First-principles data

| Crystal | Symmetry | Case | Method | Result | measured |
|---|---|---|---|---|---|
| HfSn2SiO8 | P2/m, monoclinic | - | GGA-PBEsol | average volume per atom 11.1 A^3/atom | - |
| K4ZnSbAs | R3m | - | GGA-PBE | lowest zone-centre optic mode frequency (negative when imaginary) 29.81 cm⁻¹ | - |
| In2SbBi | P21/m, monoclinic | - | TPSS | theoretical energy gap 0.00 eV | - |
| LiSiNO | Pca21, orthorhombic | ε_[010] = -2.4%, uniaxial | r2SCAN+D3(BJ)-ATM | m_h* (harmonic average over directions) 2.176 mₑ; E_strain 2.885 meV atom⁻¹; uniaxial stress (tension positive) -4.110 GPa | - |
| CoNiSe2 | P-3m1, trigonal | - | WC | electronic density of states near the Fermi level (within about 0.2 eV) 0.847 states/eV per atom; mean carrier speed at the Fermi energy 3.294 10⁵ m/s | - |
| SnGeO4 | Cmmm, orthorhombic | ε_[100] = +1.6%, uniaxial | rev-vdW-DF2 | E_strain 2.755 meV atom⁻¹; uniaxial stress (tension positive) 4.847 GPa | - |
| B2 nickel monoaluminide | Pm-3m, cubic | (001) biaxial strain, ε = +1.5% | r²SCAN | lowest zone-centre optic mode frequency (negative when imaginary) 302.8 cm⁻¹ | - |
| rubidium aluminate | Fd-3m, cubic | (001) biaxial strain, ε = +0.8% | PET-OMAD-S (machine-learned potential) | average volume per atom 16.4 A^3/atom | unstrained RbAlO2 (Fd-3m): volume 15.47 Å³/atom (diffraction) |